DFT results

AM05 predicts that CaAg2Si2 (calcium silver silicide) in I4/mmm, no. 139 has an average DOS within approximately ±0.4 eV of the Fermi level of 0.291 states/eV per atom.
SOGGA predicts that V_In^0 (site 1 of 5) in intermetallic Ba2AgIn7 in P-4m2, no. 115 (30-atom host supercell) has an average DOS within approximately ±0.4 eV of the Fermi level of 0.447 states/eV per atom.
DFT (r2SCAN) predicts that Sc_In^0 (12-fold site) in intermetallic ScAuIn5 in P4/mmm, no. 123 (28-atom host supercell) has an average DOS within approximately ±0.4 eV of the Fermi level of 0.439 states/eV per atom.
hybrid DFT (HSE06) gives a neutral Mo vacancy (next to 8 Mo) in WMo8 in I4/mmm (27-atom cell) (remark: doubtful) an average DOS within approximately ±0.4 eV of the Fermi level of 0.504 states/eV per atom.
TM gives Ti_Pd^0 in intermetallic Ti2PdAl8 in P4/mmm, no. 123 (44-atom host supercell) an average DOS within approximately ±0.4 eV of the Fermi level of 0.504 states/eV per atom.
DFT (r2SCAN) gives Cd_Mg (site 3 of 3) in intermetallic Mg5In6Ga in Immm, no. 71 (x_Cd = 20%) an average DOS within approximately ±0.4 eV of the Fermi level of 0.368 states/eV per atom.
r2SCAN+rVV10 predicts that Mg_Mn in intermetallic Mn2Al in I4/mmm, no. 139 (1 out of 18) (remark: doubtful: the average over energy may be far from the value at the Fermi level itself, and can even change the other way) has an average DOS within approximately ±0.4 eV of the Fermi level of 0.808 states/eV per atom.
r2SCAN+SOC predicts that La_Y in Y3Sc2Sb3 (yttrium scandium antimonide) in P63/mcm, no. 193 (x_La = 8.33%) has an average DOS within approximately ±0.4 eV of the Fermi level of 0.779 states/eV per atom.
HISS+SOC gives V_Nb^0 in NbWSi3C5 in P3m1, no. 156 (40-atom host supercell) an average DOS within approximately ±0.4 eV of the Fermi level of 0.155 states/eV per atom.
DFT (r2SCAN) gives Ga_Cu in L10 AuCu in P4/mmm, no. 123 (1 out of 16) an average DOS within approximately ±0.4 eV of the Fermi level of 0.288 states/eV per atom.
vdW-DF3-opt1 predicts that C_i^0 in intermetallic TaNi in P4/mmm, no. 123 (32-atom host supercell) has an average DOS within approximately ±0.4 eV of the Fermi level of 0.874 states/eV per atom.
DFT-PBEsol predicts that L12 FePd3 in Pm-3m, no. 221 has an average DOS within approximately ±0.4 eV of the Fermi level of 1.029 states/eV per atom, a spin polarization near the Fermi level of -49.33 % and a maximum local spin moment of 3.329 μ_B. As measured, it has an ordered moment of 3.1 μB (Cu3Au type, for Fe, atomically ordered, neutron diffraction).
DFT-PBEsol gives Ru6Cu2IrCo6 in Cm (remark: not the ground state) an average DOS within approximately ±0.4 eV of the Fermi level of 1.341 states/eV per atom, a spin polarization near the Fermi level of -12.22 %, a maximum local spin moment of 1.349 μ_B and an energy relative to the composition-weighted average of Ru2IrCo2 and Ru2CuCo2 in their R3m forms of 24.27 meV per atom.
v2-sregTM predicts that Mo2P3 in P-6m2 has an average DOS within approximately ±0.4 eV of the Fermi level of 0.215 states/eV per atom.
DFT-PBEsol gives V_La^0 (next to 4 Bi and 8 La) in intermetallic La6AlBi in P4/mmm, no. 123 (32-atom host supercell) an average DOS within approximately ±0.4 eV of the Fermi level of 1.236 states/eV per atom.
DFT-PBEsol predicts that intermetallic Co3Ni8 in C2/m, no. 12 has an average DOS within approximately ±0.4 eV of the Fermi level of 1.267 states/eV per atom, a spin polarization near the Fermi level of -67.70 % and a maximum local spin moment of 1.727 μ_B.
DFT (LDA) gives Sc_V^0 in ScV2B6 (scandium vanadium boride) in P6/mmm, no. 191 (27-atom host supercell) an average DOS within approximately ±0.4 eV of the Fermi level of 0.250 states/eV per atom.
DFT-PBEsol gives Ba2ZrRuO6 in I4/mmm an average DOS within approximately ±0.4 eV of the Fermi level of 0.297 states/eV per atom, a spin polarization near the Fermi level of -56.82 % and a maximum local spin moment of 1.175 μ_B.
DFT (r2SCAN) gives V_Ta^0 in intermetallic TaW2Mo in Fm-3m, no. 225 (32-atom host supercell) an average DOS within approximately ±0.4 eV of the Fermi level of 0.553 states/eV per atom.
BEEF-vdW gives Mo_W^0 (site 3 of 3) in intermetallic TaW6Mo in P4/mmm, no. 123 (32-atom host supercell) an average DOS within approximately ±0.4 eV of the Fermi level of 0.428 states/eV per atom.
hybrid DFT (HSE06) predicts that Mn6N (manganese nitride) in C2/m, no. 12 has an average DOS within approximately ±0.4 eV of the Fermi level of 0.753 states/eV per atom.
DFT-PBEsol predicts that V_Au^0 in intermetallic HfAu2 in I4/mmm, no. 139 (27-atom host supercell) has an average DOS within approximately ±0.4 eV of the Fermi level of 0.466 states/eV per atom.
DFT-PBEsol predicts that Nb_Ta^0 in Ta2Nb3C4 (tantalum niobium carbide) in C2/m, no. 12 (27-atom host supercell) has an average DOS within approximately ±0.4 eV of the Fermi level of 0.327 states/eV per atom.
r2SCAN+rVV10 gives Bi_Se (next to 3 In and 1 Mg) in MgMnIn4Se8 (magnesium manganese indium selenide) in R3m, no. 160 (1 out of 16) (remark: not the ground state) an average DOS within approximately ±0.4 eV of the Fermi level of 0.175 states/eV per atom, a spin polarization near the Fermi level of 45.31 %, a net μ_spin per cell of 9.136 μ_B and a maximum local spin moment of 4.523 μ_B.
r2SCAN+SOC predicts that Cd_Au in intermetallic Sc4Ir2Au in R-3m, no. 166 (1 out of 4) has an average DOS within approximately ±0.4 eV of the Fermi level of 0.530 states/eV per atom.
DFT-PBEsol predicts that Ni_Rh (site 2 of 2) in intermetallic VRh6Al in P4/mmm, no. 123 (1 out of 24) has an average DOS within approximately ±0.4 eV of the Fermi level of 0.835 states/eV per atom.
DFT (r2SCAN) gives Mg6LaSc in P4/mmm an average DOS within approximately ±0.4 eV of the Fermi level of 0.506 states/eV per atom.
hybrid DFT (HSE06) gives intermetallic Ag2Au6Sn in Imm2, no. 44 an average DOS within approximately ±0.4 eV of the Fermi level of 0.244 states/eV per atom and an energy relative to the composition-weighted average of Au8Sn and Ag8Sn in their I4/mmm forms of -31.15 meV per atom.
hybrid DFT (HSE06) predicts that a neutral Te vacancy (next to 1 V and 2 Zr) in a sheet of ZrVTe4 (36-atom cell) has an average DOS within approximately ±0.4 eV of the Fermi level of 0.201 states/eV per atom, a spin polarization near the Fermi level of 16.24 % and a maximum local spin moment of 2.063 μ_B.
DFT-PBEsol predicts that lautite (CuAsS) has an average DOS within approximately ±0.4 eV of the Fermi level of 0.109 states/eV per atom.
SOGGA11 gives intermetallic UPdSn in P63/mmc, no. 194 an average DOS within approximately ±0.4 eV of the Fermi level of 1.628 states/eV per atom, a spin polarization near the Fermi level of 34.10 % and a maximum local spin moment of 2.146 μ_B. In the lab, UPdSn (antiferromagnetic phase, P63mc) shows an ordered moment of 2 μB (for U).
DFT (r2SCAN) predicts that Mo3Pd2N in P4132 has an average DOS within approximately ±0.4 eV of the Fermi level of 0.512 states/eV per atom.